Calculated properties

PBEsol gives wurtzite GaN an incompressibility of 189 GPa. When it is measured, the bulk modulus is 200 GPa (recommended rounded value).
PET-OMat-S (machine-learned potential) predicts that MgAg2Sc [Fm-3m] has an incompressibility of 73 GPa.
r2SCAN gives Pd [Fm-3m] an incompressibility of 184 GPa. In experiments on Pd (Fm-3m), the bulk modulus is 184 GPa (fcc).
PBEsol predicts that AuIn [P4/mmm] (optimized from a Cmmm geometry) has an incompressibility of 103 GPa.
SevenNet-l3i5 (machine-learned potential) gives TaNbCo6 [P4/mmm] an incompressibility of 232 GPa.
SevenNet-0 (machine-learned potential) predicts that ScTaO4 [P21/c] has an incompressibility of 166 GPa.
MACE-MPA-0 (machine-learned potential) gives CuInCr4S8 [F-43m] an incompressibility of 82 GPa.
MACE-MPA-0+D3(BJ) (machine-learned potential) gives Al3P2As [P3m1] an incompressibility of 98 GPa.
GFN1-xTB (tight binding) gives NbMo3S7Se [P3m1] (remark: doubtful: it relaxed to a cell whose proportions differ from the given one's by over 8%) an incompressibility of 53 GPa.
MACE-MPA-0 (machine-learned potential) gives PbB2VO6 [R-3] an incompressibility of 97 GPa.
PW91 predicts that Pt2LaZn [P4/mmm] has an incompressibility of 112 GPa.
MACE-MPA-0 (machine-learned potential) gives Mg4Zn3O7 [R3m] an incompressibility of 161 GPa.
PBEsol gives TiSiC2 [P3m1] an incompressibility of 191 GPa.
PBEsol predicts that BaGeO3 [Amm2] has an incompressibility of 73 GPa.
GFN1-xTB (tight binding) gives W3ReS2Se6 [P3m1] (remark: doubtful: it relaxed to a cell whose proportions differ from the given one's by over 8%) an incompressibility of 48 GPa.
PBEsol predicts that zinc-blende HfC [F-43m] has an incompressibility of 167 GPa. In experiments on HfC (Fm-3m), the bulk modulus is 242 GPa (room-temperature experiment of Brown et al. 1966).
PET-OMat-S (machine-learned potential) gives ScAl3N4 [Pm-3m] an incompressibility of 221 GPa.
r2SCAN predicts that zinc-blende BSb has an incompressibility of 105 GPa.
PET-OMat-S+D3(BJ) (machine-learned potential) gives Ti2Ni2GaP [R3m] an incompressibility of 156 GPa.
CHGNet 0.3.0 (machine-learned potential) gives Hg2Mn3O8 [C2/m] an incompressibility of 77 GPa.
PET-OMat-S (machine-learned potential) predicts that TaW2Mo [F-43m] has an incompressibility of 260 GPa.
SevenNet-0 (machine-learned potential) gives Co2PtMn [Pmmm] (remark: not the ground state; doubtful: it relaxed to a cell whose proportions differ from the given one's by over 8%) an incompressibility of 224 GPa.
r2SCAN gives zinc-blende SiGe [F-43m] an incompressibility of 86 GPa.
PET-OMat-S+D3(BJ) (machine-learned potential) gives InS [P63/mmc] an incompressibility of 31 GPa.